Simulation summary

Compound & Symmetry & System & Theory & Result & expt. \\
\hline
CaAl$_{2}$Te$_{4}$ & I$\bar{4}$ & - & HSEsol & V/N 32.6 Å³ per atom & - \\
PbS2O7 & C2/c & - & HSE06 & calculated E$_{g}$^dir 6.08 eV & - \\
MgF$_{2}$·4H$_{2}$O & P2$_{1}$/c & - & GW (G0W0@r2SCAN) & calculated band-gap energy 10.17 eV & - \\
FeZn11Ga2 & C2/m & - & PBE & heat of formation 0.00 eV atom⁻¹ & - \\
CaZrCoSi & Pmc2$_{1}$ & - & r2SCAN & theoretical density 4.18 g cm⁻³; decomposition energy (negative if stable) 174 meV per atom; atomisation energy per atom 4.73 eV atom⁻¹; D(E$_{F}$) 0.47 per eV per atom & - \\
FeMoBr6 & Cc & - & r2SCAN+rVV10 & calculated band-gap energy 0.43 eV & - \\
SrRuSbO$_{6}$ & P312 & - & r2SCAN & V/N 14.2 Å³ per atom & - \\
Na3La2(BO3)3 & Amm2 & - & r2SCAN & V/N 12.5 Å³ per atom & - \\
BaPtSb & P-6m2 & - & r2SCAN & V/N 29.9 Å³ per atom & - \\
ilmenite-type magnesium metastannate & R$\bar{3}$ & - & PBEsol, quasi-harmonic to first order & orientationally averaged linear TEC α at T = 300 K (GGA-PBEsol) 8.1 ×10⁻⁶ K⁻¹; average linear thermal expansion coefficient from 300 to 1000 K calculated with PBEsol 9.8 ×10⁻⁶ K⁻¹; thermodynamic Gruneisen parameter γ$_{th}$ from PBEsol at T = 300 K 1.25; (∂P/∂T)_V at 300 K from PBEsol 3.47 MPa/K & - \\
GdPt$_{8}$ & I4/mmm & - & PBE & net spin moment 0.00 Bohr magnetons per atom & - \\
barium fluosilicate & R$\bar{3}$m & - & HSE06 & calculated E$_{g}$^dir 10.04 eV; theoretical density 4.35 g cm⁻³; decomposition energy (negative if stable) -121 meV per atom & density 4.279 g/cm³ (listed as specific gravity) \\
Fe$_{6}$ZnInH$_{2}$ & Fm$\bar{3}$m & - & r2SCAN & site magnetic moment (max.) 2.44 μ_B; saturation magnetization 1.63 T; magnitude of the spin polarisation P at the Fermi energy 12 %; ferromagnetic stabilization energy relative to the lowest competing magnetic order 155 meV per magnetic atom & - \\
4H-carbon & - & - & HSE06 & calculated E$_{g}$^dir 6.70 eV & C (Fd-3m): smallest direct gap 7.06 eV (extrapolated to 0 K, by spectroscopic ellipsometry, on type IIa diamond, or 7.14 eV by another analysis of the spectra) \\
Mn$_{2}$RhSb$_{3}$ & P6$_{3}$/mmc & - & a learned potential, which relaxed it where DFT didn't & MLIP-optimized volume 24.69 Å³ per atom; E$_{form}$ (relaxed and evaluated with an ML potential) 0.397 eV atom⁻¹; distance to the convex hull for the structure optimised solely with a machine-learnt potential 724 meV per atom & - \\
W$_{2}$ReB & Pnma & - & r2SCAN & theoretical density 18.04 g cm⁻³; decomposition energy (negative if stable) 72 meV per atom; atomisation energy per atom 7.56 eV atom⁻¹; D(E$_{F}$) 0.36 per eV per atom & - \\
LiAuTe & P6$_{3}$mc & without spin polarization & r2SCAN & V/N 22.4 Å³ per atom & - \\
α-BaZn$_{2}$As$_{2}$ & - & - & PBE & heat of formation -0.69 eV atom⁻¹ & - \\
Ba2BeWO6 & R3m & - & PBE0 & V/N 14.1 Å³ per atom & - \\
BaAlReO6 & P312 & no spin & r2SCAN & bulk elastic modulus 100 GPa & - \\
SrGa$_{2}$Ge$_{4}$ & Cmcm & - & r2SCAN & V/N 22.3 Å³ per atom & - \\
TlMnO(OH)$_{3}$ & C2 & - & r2SCAN+U+rVV10 & V/N 10.2 Å³ per atom & - \\
wulfenite (lead molybdenum oxide) & - & - & HSE06+D3 & net spin moment 0.00 Bohr magnetons per atom & - \\
silver(I) orthoborate & R32 & - & r2SCAN & theoretical density 6.79 g cm⁻³; decomposition energy (negative if stable) 59 meV per atom; atomisation energy per atom 4.28 eV atom⁻¹; D(E$_{F}$) 0.14 per eV per atom & - \\
Ba$_{2}$CaMoO$_{6}$ & I4/m & - & HSE06 & heat of formation -2.72 eV atom⁻¹ & - \\
vanadium diphosphide & C2/m & - & r2SCAN & theoretical density 4.59 g cm⁻³; decomposition energy (negative if stable) -4 meV per atom; atomisation energy per atom 4.47 eV atom⁻¹; D(E$_{F}$) 0.11 per eV per atom & density 4.557 g/cm³ (X-ray) \\
UNa$_2$F$_6$ & P$\bar{3}$ & - & r2SCAN+U & V/N 12.8 Å³ per atom & UNa2F6 (P3): volume 13.01 Å³/atom (diffraction) \\
CaNb$_{2}$N$_{2}$ & R$\bar{3}$m & compare: mixture & RPBE against the same mixture & energy above the competing-phase mixture (RPBE) 83 meV per atom & - \\
CrVTeBr$_{3}$ & Pmc2$_{1}$ & - & HSE06 & Heyd–Scuseria–Ernzerhof (HSE06) energy gap E$_{g}$ 0.84 eV & - \\
CuAuIn$_{2}$Se$_{4}$ & P$\bar{4}$2m & - & r2SCAN+rVV10 & bulk elastic modulus 36 GPa & - \\
Na$_{3}$Sn$_{3}$BiSb$_{2}$ & P6$_{3}$mc & - & r2SCAN & V/N 32.4 Å³ per atom & - \\
Rb2MgBeF6 & Fm-3m & - & r2SCAN & V/N 12.0 Å³ per atom & - \\